- yttrium disilicide (YSi2) (space group #63): MACE-MPA-0 (machine-learned potential) volume 19.8 Å³/atom; vs expt.: YSi2 (P6/mmm): volume = 17.71 Å³/atom (diffraction)
- Ga4ScTa2 (space group #139), under biaxial strain of -1.5% in the (001) plane: SevenNet-l3i5 (machine-learned potential) volume 17.5 Å³/atom
- Co2Ge2U (space group #139), under biaxial strain of +2.4% in the (001) plane: LDA volume 15.1 Å³/atom; vs expt.: unstrained Co2Ge2U (I4/mmm): volume = 15.81 Å³/atom (diffraction)
- InPd2Sr (space group #166): r2SCAN volume 24.1 Å³/atom
- BrClILa (space group #2): PBEsol volume 30.8 Å³/atom
- Au5Pd2Zn (space group #139): PBEsol volume 15.9 Å³/atom
- Co2Cu3Ni2 (space group #44), pressurized to 16 GPa: PET-OMat-S (machine-learned potential) volume 10.4 Å³/atom
- CaH6LuNa (space group #174): r2SCAN volume 10.8 Å³/atom
- Ag3HfPt2Sc2 (space group #38), pressurized to 5 GPa: MACE-MPA-0 (machine-learned potential) volume 18.4 Å³/atom
- AsCl6Li2Rb (space group #148): SevenNet-l3i5 (machine-learned potential) volume 28.5 Å³/atom
- Al3Ga3N7Sc (space group #8), -3% axial strain in the [010] direction: r2SCAN volume 11.2 Å³/atom
- HfWSi (space group P-62m): optPBE-vdW volume 16.7 Å³/atom
- Se6SnTa3Te2 (space group #156), pressurized to 4.5 GPa: rev-vdW-DF2 volume 21.9 Å³/atom
- AsTeU (space group #129), under biaxial strain of +4.5% in the (001) plane: MS0 volume 26.1 Å³/atom; vs expt.: unstrained AsTeU (P4/nmm): volume = 25.36 Å³/atom (diffraction)
- Ag4Pb (space group #12): MS-PBEl (remark: doubtful: the cells may differ in a second way, such as a distortion that only some of them made, so their differences needn't come from the stated change) volume 19.4 Å³/atom
- D019 InTi3, under biaxial strain of -1% in the (0001) plane: PBEsol volume 17.2 Å³/atom
- MgTi2TaO6 (space group R3), -0.8% biaxial strain in the (0001) plane: PBEsol volume 10.4 Å³/atom
- AsGaIn3Sb3 (space group #160): PBEsol volume 31.5 Å³/atom
- D022 Pt3V (space group #139), FM ordering: PBEsol volume 14.4 Å³/atom; vs expt.: Pt3V (I4/mmm): volume = 14.58 Å³/atom (diffraction)
- C6H4BrNO (space group P21), at 3 GPa: r²SCAN+D3(BJ) volume 9.9 Å³/atom; vs expt.: C6H4BrNO (P21) at ambient pressure: volume = 11.84 Å³/atom (100 K, diffraction)
- C4Nb3Ta (space group #221): PET-MAD-S 1.6 (machine-learned potential) volume 11.3 Å³/atom
- GeI4Tl2 (space group #139): PBEsol volume 39.4 Å³/atom
- CoFe5Ni (space group #8), under biaxial strain of -3% in the (100) plane: PET-OMat-S (machine-learned potential) volume 11.2 Å³/atom
- Co2PdSn4 (space group #12): HISS volume 18.0 Å³/atom